Formula; Space group; Case; Method; E_vac − E_F [eV]; measured
Ti2RuAu2(105) slab; No. 139; -; r²SCAN; 4.56; -
GdPd6Sn(110) slab; No. 225; -; r²SCAN; 4.00; -
In2Zr6P3S6; C2/m; (001) surface; r²SCAN; 3.99; -
PtIrO4(110) slab; No. 65; -; r²SCAN; 6.76; -
fluorite-type CoSi2; Fm-3m; (110) surface, no spin; r²SCAN; 5.00; CoSi2 (Fm-3m): work function = 4.77 eV (photoemission in ultrahigh vacuum)
LiIrAl2(111) slab; No. 225; -; r²SCAN; 3.37; -
BaYPd4Ge2Si2(001) slab; No. 123; -; r²SCAN; 1.53; -
Pt9Ge2As6(111) slab; No. 225; -; r²SCAN+rVV10; 4.66; -
rhombohedral graphite (carbon); No. 166; (0001) facet; r²SCAN+D4; 4.29; C (graphite): work function = 4.47 eV ((0001) face, highly oriented pyrolytic graphite, tape-cleaved reference, UPS)
Zr4InC2(10-10) slab; No. 194; -; r²SCAN; 3.47; -
Al2Zr2Ti2Se4S7; P-3m1; (0001) surface; vdW-DF3-opt2; 7.39; -
Ni2ZrSn(110) slab; No. 225; treated as non-magnetic; r²SCAN; 4.04; -
Sc2GeSe; I41/amd; (101) surface; r²SCAN; 3.70; -
Sr3PtBO2N(001) slab; No. 129; -; r²SCAN+rVV10; 1.24; -
Ruddlesden-Popper Sr2FeO4(001) slab; -; -; r²SCAN; 2.54; -
Cs5Ba4Ta4O16(010) slab; No. 65; -; r²SCAN+rVV10; 2.30; -
RuSi2(110) slab; No. 12; -; r²SCAN; 4.93; -
HgGeSe(100) slab; No. 11; -; r²SCAN+rVV10; 4.32; -
tungsten disilicide(010) slab; No. 12; -; GGA-PBEsol; 4.39; WSi2 (I4/mmm): work function = 4.7 eV (300 K)
Fe7Ga; I4/mmm; (112) surface; r²SCAN; 4.14; -
BaMgPt(001) slab; No. 129; -; r²SCAN; 2.22; -
La2ON(101) slab; No. 141; -; r²SCAN+rVV10; 2.48; -
HgCd2; P-3m1; (11-20) surface; r²SCAN+rVV10; 4.09; -
Ru2Si(10-10) slab; No. 189; -; r²SCAN; 4.60; -